Calculated properties

HSE06 predicts that CaCu$_{4}$P$_{2}$ [R-3m, no. 166] ((0001)-plane biaxial strain: +1%) has a density of states within about 0.2 eV of the Fermi level of 0.091 states/eV per atom, an energy relative to the unstrained cell of 2.238 meV/atom and a mean in-plane stress, positive in tension of 2.295 GPa.
r²SCAN gives Sc$_{2}$PdAu [P4/mmm, no. 123] a volume of 19 Å³ per atom.
HSE06 gives In$_{4}$AuCu [I422, no. 97] an energy of formation of -0.1 eV per atom.
PBEsol predicts that CdZn$_{3}$S$_{3}$Te [Cm, no. 8] (remark: doubtful: the gap is so narrow that the bands may be inverted) has a mean electron mass of 0.12 electron masses.
PET-OMat-S (machine-learned potential) predicts that CaPb$_{2}$SnTe$_{4}$ [P2/m, no. 10] (-1.2% uniaxial deformation along [001]) has a lowest optical phonon at the zone centre (negative if imaginary) of 12.75 cm⁻¹.
PET-OMat-S (machine-learned potential) predicts that Ti$_{5}$Co [P4/mmm, no. 123] has an elastic constant C44 of 58.95 GPa, a Poisson's ratio (Hill average) of 0.329, a longitudinal speed of sound in a polycrystal of 5.805 km/s, a transverse speed of sound in a polycrystal of 2.930 km/s and an elastic Debye temperature of 389.6 K.
HSE06+D3(BJ) predicts that ZrSn$_{2}$Se$_{4}$Te$_{2}$ [P3m1, no. 156] (biaxially strained by +1.5% in the (0001) plane, cell otherwise fixed) has an energy relative to the unstrained cell of 4.210 meV/atom and a mean in-plane stress, positive in tension of 1.784 GPa.
MACE-MPA-0 (machine-learned potential) predicts that In$_{4}$Al$_{3}$P$_{2}$Sb$_{5}$ [R3m, no. 160] has an energy of formation of -0.1 eV per atom.
r2SCAN+D3(BJ) gives TiNbSe$_{4}$ [P2/m, no. 10] a lattice constant a of 6.134 Å, a lattice constant b of 3.504 Å, a lattice constant c of 6.083 Å, a density of 5.800 g/cm³, a mean distance to the nearest neighbour of 2.559 Å and a mean distance from Ti to its 6 nearest neighbours of 2.554 Å.
PBEsol gives EuVNiAs$_{2}$ [I-4m2, no. 119] (remark: without LO-TO splitting) a top optical phonon of 329 cm⁻¹.
LDA predicts that Ga$_{3}$AlSb$_{4}$ [Amm2, no. 38] has a volume of 28 Å³ per atom.
WC gives SrAsH [R3m] a volume of 21 Å³ per atom.
LDA gives IrCu$_{3}$ [Pm-3m, no. 221] a volume of 12 Å³ per atom.
r2SCAN+rVV10 gives Sn$_{2}$SeS [Pmc2$_{1}$, no. 26] a highest zone-centre vibration of the computed cell of 271.9 cm⁻¹.
r²SCAN predicts that monoclinic NiP$_{2}$ [C2/c, no. 15] ((010)-plane biaxial strain: +3%) has a volume of 15 Å³ per atom. As measured, unstrained NiP2 (C2/c) has a volume of 14.50 Å³/atom (diffraction).
PBEsol gives Sr3CaGa2 [P4/mmm] an energy of formation of -0.2 eV per atom.